Computed values

Q: What does MACE-MPA-0 (machine-learned potential) give for AgCuPdSn (F-43m)?
A: The stiffness matrix element C11 is 92.44 GPa, the stiffness matrix element C12 is 105.3 GPa and the stiffness matrix element C44 is 44.56 GPa.

Task: estimate the DFT (PBE) result for CoMnC₂O₆ (R3̄) (biaxially strained by -2.25% in the (0001) plane).
Answer: lattice constant a 4.638 Å, cell length c 15.77 Å, mass density 3.967 g/cm^3, average distance from each atom to its closest neighbor 1.465 Å, d_min(O–first shell) 1.297 Å and maximum first-shell bond length around oxygen 1.297 Å

Q: What does DFT (PBE) give for In₅PS₄Cl₂ (Amm2)?
A: The theoretical band gap is 0.99 eV.

Q: What does MACE-MPA-0 (machine-learned potential) give for CdLi₂SiS₄ (I4̄)?
A: The volume is 21.2 Å3/atom.

Task: estimate the DFT-LDA result for InGa₃N₄ (Cmmm) (remark: doubtful: the gap is so narrow that the bands may be crossed or inverted).
Answer: theoretical minimum direct band gap 0.087 eV
When InGa3N4 (alloy, P63mc) is measured, the band gap is 2.55 eV (film, 105 nm, 295 K, optical transmission).

Task: estimate the DFT (PBEsol) result for RbSbO2 (C2/c).
Answer: E_f -1.58 eV atom⁻¹

Q: What does MACE-MPA-0 (machine-learned potential) give for ZrHfMg₂O₆ (P4/mmm) (remark: without LO-TO splitting)?
A: The maximum zone-center phonon frequency (no LO-TO splitting) is 838 cm⁻¹.

Task: estimate the PBE+D3(BJ) result for Ga₅Te₃S₂ (I4/mmm).
Answer: volume 22.3 Å3/atom

Q: What does MACE-MPA-0 (machine-learned potential) give for MgCaS₂ (R3̄m)?
A: The E_f is -1.78 eV atom⁻¹.

Q: What does DFT (PBEsol) give for GaAlAs2 (P3m1)?
A: The mass density is 4.499 g/cm^3, the average distance from each atom to its closest neighbor is 2.451 Å, the lattice constant a is 3.996 Å, the cell length c is 19.74 Å and the average distance from the As site to its 4 nearest neighbors is 2.454 Å.

Q: What does PET-MAD-S 1.6 (machine-learned potential) give for Mo₇W (P2/m) (biaxially strained by -2.4% in the (100) plane)?
A: The strain energy E_s is 19.81 meV per atom and the mean biaxial stress (tension positive) is -8.115 GPa.

Q: What does DFT (PBE) give for TiZrMn₂O₆ (R3)?
A: The E_f is -2.44 eV atom⁻¹.